Compound; Space group; Case; Theory; Remark; Result; observed
KBiHf2O6; Pmm2; +3% uniaxial strain along [010]; SCAN; doubtful; hole mass (harmonic mean over directions) 1.770 m_e; -
rutile tin dioxide; P4₂/mnm; -1% uniaxial deformation along [001]; SevenNet-l3i5+D3(BJ) (machine-learned potential); -; volume 12.4 Å³ per atom; unstrained SnO2 (P42/mnm): volume = 11.97 Å³/atom (diffraction)
BaCaTi2O6; P4/mmm; +1% uniaxial strain along [001]; r²SCAN+SOC; -; "energy relative to the unstrained cell 1.034 meV/atom; uniaxial stress, positive in tension 2.714 GPa"; -
Cu2BiSb; P-6m2; -3% biaxial strain in the (0001) plane; r²SCAN; -; "density of states within about 0.2 eV of the Fermi level 0.393 states/eV per atom; mean Fermi velocity 8.499 10⁵ m/s"; -
Cu₇Mo₆; R3̄m; -; LDA (VWN); -; density of states within about 0.4 eV of the Fermi level 0.826 states/eV per atom; -
NbNa₃S₄; P4̄3m; -; r²SCAN; -; calculated band gap 3.20 eV; -
Al₂InScO₆; R3; under biaxial strain of -1% in the (0001) plane; PBE; doubtful; hole mass (harmonic mean over directions) 2.027 m_e; -
Ni₃RuSi₈; C2/m; -; PBE; -; "density 5.028 g/cm³; mean distance to the nearest neighbour 2.360 Å; lattice constant a 12.95 Å; lattice constant b 3.857 Å; lattice constant c 6.741 Å; β of the conventional cell 99.97 °"; -
silver plumbite; C2/c; -3% uniaxial deformation along [100]; PBE; -; mean electron mass 0.56 electron masses; -
ordered NiSe₀.₅S₀.₅; P6̄m2; [11̄00]–[0001] shear strain: +1.8%; LDA; doubtful: the average over energy may be far from the value at the Fermi level itself, and can even change the other way; density of states within about 0.2 eV of the Fermi level 0.605 states/eV per atom; -
Si₂GeO₆; C222; under biaxial strain of +1% in the (100) plane; LDA; -; calculated smallest direct gap 4.480 eV; -
Mo4SSeTe6; -; sheet; PBEsol; -; calculated band gap 0.00 eV; -